Computed values

HSE06 gives the (110) Cu₇Al₃ surface in C2/m (10.7 Å film) (remark: doubtful: it includes the strain energy of another functional's geometry) a surface energy of 1.61 J/m2. HSE06 gives the (101) surface of Hf5VRu4 in P4/mmm (12.6 Å film) (remark: not the ground state; doubtful: it includes the strain energy of another functional's geometry) a surface energy of 2.83 J/m2. PBEsol predicts that the (110) NbMoPd₄ surface in Pmmm (4.5 Å film) has a surface energy of 2.03 J/m2. LDA gives Mg₁₀NiRh₇Bi₂ in Imm2 (middle pair) (remark: doubtful: it includes the strain energy of another functional's geometry) an interaction energy of the pair (negative for attraction) of -0.006 eV. r2SCAN gives a neutral Sb self-interstitial in Co₂Sb₃ in R-3c (30-atom cell, Co-rich) a formation energy of 2.86 eV. HSE06 gives the (010) NaTmS₂O₈ surface in P2₁/m (6.9 Å film) a largest spin moment on one atom of 1.950 μB. Measurements on TiSi2 (Fddd) find a formation enthalpy of -170 kJ/mol (give or take 0.029, by high-temperature calorimetry). PET-OMat-S (machine-learned potential) predicts that C40 TiSi2 in P6222 has a formation energy of -0.53 eV/atom. LDA gives AlPSiS in P3m1 a volume of 20.5 Å³/atom. r2SCAN+rVV10 gives the (010) PbN₃Br surface in Pnma (8.4 Å film) an ionization energy of 6.30 eV. v2-sregTM predicts that a neutral Pd vacancy (site 3 of 4) in Pd₉Cu₂Bi in P4/mmm (24-atom cell) has a density of states within about 0.4 eV of the Fermi level of 0.846 states/eV per atom. Measurements on undoped Ba5In4S7Te4 (Imm2) find a band gap of 2.13 eV (optical absorption edge). HSE06 gives a Ga atom occupying an In lattice site (next to 2 S) in Ba₅In₄S₇Te₄ in Imm2 (1 in 8) a calculated widest gap near the Fermi level of 2.049 eV and a calculated gap between filled and empty levels of 2.049 eV. PBE0 predicts that neutral Cd on the Hg site (site 3 of 3) in ordered Mg₀.₁₂₅Cd₀.₁₂₅Hg₀.₇₅Se in Amm2 (32-atom cell) has a calculated widest gap near the Fermi level of 1.001 eV and a calculated gap between filled and empty levels of 1.001 eV. HSE06 gives Ti₂CrTa₃C₆ in C2/m a density of states within about 0.4 eV of the Fermi level of 0.195 states/eV per atom, a spin polarisation near the Fermi level of -7.07 % and a largest spin moment on one atom of 2.403 μB. r2SCAN predicts that an Y atom occupying a Sc lattice site (10-fold site) in Sc₂RuZn₄ in P4/nmm (1 in 8) has a density of states within about 0.4 eV of the Fermi level of 0.263 states/eV per atom. PBEsol gives ordered Ba₀.₅Sr₀.₅Al₂Ge₂ in Cmmm a mean distance from Sr to its 16 nearest neighbours of 3.557 Å. HSE12s+SOC gives a two-dimensional (2D) nanosheet of ordered In₀.₈₇₅Ga₀.₁₂₅Se in Cm (1 layer) a calculated smallest direct gap of 2.420 eV.